- AlBN2 (space group P-4m2, #115), under biaxial strain of +1.5% in the (110) plane, other dimensions fixed: GGA-PBEsol (remark: without LO-TO splitting) highest-frequency Γ mode without LO–TO splitting 915 cm-1
- MoRhV2 (space group Fm-3m, #225): GGA-PBEsol (remark: without LO-TO splitting) highest-frequency Γ mode without LO–TO splitting 235 cm-1
- monoclinic cobalt diarsenide, -0.5% strain applied along the [010] axis: GGA-PBEsol (remark: without LO-TO splitting) highest-frequency Γ mode without LO–TO splitting 334 cm-1
- SrCaPd2Ga2 (space group P-3m1): HSE (remark: without LO-TO splitting) highest-frequency Γ mode without LO–TO splitting 200 cm-1
- BiGe2SbSe5 (space group Cm, #8), [100] axis strained by +1%, remaining dimensions unchanged: r²SCAN (remark: without LO-TO splitting) highest-frequency Γ mode without LO–TO splitting 209 cm-1
- AgHgMg2Zn2 (space group C2/m, #12), +0.75% isotropic strain within the (001) plane: GGA-PBEsol (remark: without LO-TO splitting) highest-frequency Γ mode without LO–TO splitting 250 cm-1
- Cd5S3SeTe2Zn (space group Cm, #8), -2% isotropic strain within the (010) plane: PET-OMAD-S (machine-learned potential) (remark: without LO-TO splitting) highest-frequency Γ mode without LO–TO splitting 300 cm-1
- AsZr2 (space group P-62m, #189): HSE (remark: without LO-TO splitting) highest-frequency Γ mode without LO–TO splitting 301 cm-1
- Cs2PtS2 (space group Immm, #71): WC (remark: without LO-TO splitting) highest-frequency Γ mode without LO–TO splitting 346 cm-1
- ordered KNa0.5Li0.5S0.5Se0.5 (space group Pmm2, #25), -0.5% isotropic strain within the (100) plane: r2SCAN+D3(BJ) (remark: without LO-TO splitting) highest-frequency Γ mode without LO–TO splitting 313 cm-1
- C4Si3W (space group Amm2, #38): PET-OMAD-S (machine-learned potential) (remark: without LO-TO splitting) highest-frequency Γ mode without LO–TO splitting 810 cm-1
- chalcopyrite magnesium silicon diphosphide: GGA-PBEsol (remark: without LO-TO splitting) highest-frequency Γ mode without LO–TO splitting 480 cm-1
- ordered In0.25Ga0.75P0.5Sb0.5 (space group P-4m2, #115), -2% isotropic strain within the (001) plane: PET-MAD-S 1.6 (machine-learned potential) (remark: without LO-TO splitting) highest-frequency Γ mode without LO–TO splitting 341 cm-1
- osmium tetraoxide (space group I-42m, #121), under an applied pressure of 4 GPa: rVV10 (remark: without LO-TO splitting) highest-frequency Γ mode without LO–TO splitting 974 cm-1
- CaLuS2 (space group R-3m): PET-OMat-S (machine-learned potential) (remark: without LO-TO splitting) highest-frequency Γ mode without LO–TO splitting 287 cm-1
- PtTe2 (space group Pnnm): HSE (remark: without LO-TO splitting) highest-frequency Γ mode without LO–TO splitting 159 cm-1
- wurtzite AlN (space group P63mc), +0.5% uniaxial strain along [0001]: r²SCAN (remark: without LO-TO splitting) highest-frequency Γ mode without LO–TO splitting 736 cm-1; vs measured: AlN (F-43m): highest zone-centre phonon 646 cm⁻¹ (film, infrared spectroscopic ellipsometry)
- Cd2Ag3 (space group Immm): HSE (remark: without LO-TO splitting) highest-frequency Γ mode without LO–TO splitting 136 cm-1
- AuCu3 (space group Pmmm): GGA-PBEsol (remark: without LO-TO splitting) highest-frequency Γ mode without LO–TO splitting 230 cm-1
- TiSe2 (space group Pbcn), -2.4% biaxial strain in the (001) plane: r²SCAN (remark: without LO-TO splitting) highest-frequency Γ mode without LO–TO splitting 322 cm-1
- carborundum (space group I2_12_12_1, #24): r²SCAN (remark: without LO-TO splitting) highest-frequency Γ mode without LO–TO splitting 834 cm-1; vs measured: SiC (3-layer polytype, F-43m): highest zone-centre phonon 795 cm⁻¹ (Raman)
- SrLaAgIn (space group F-43m): PET-OMAD-S (machine-learned potential) (remark: without LO-TO splitting) highest-frequency Γ mode without LO–TO splitting 121 cm-1
- HP-LaPdSn, +1.5% strain applied along the [11-20] axis: GGA-PBEsol (remark: without LO-TO splitting) highest-frequency Γ mode without LO–TO splitting 173 cm-1
- Al3InN3Sb (space group Pm, #6), lattice parameters set to InAl3N3As values: HSE (remark: without LO-TO splitting) highest-frequency Γ mode without LO–TO splitting 789 cm-1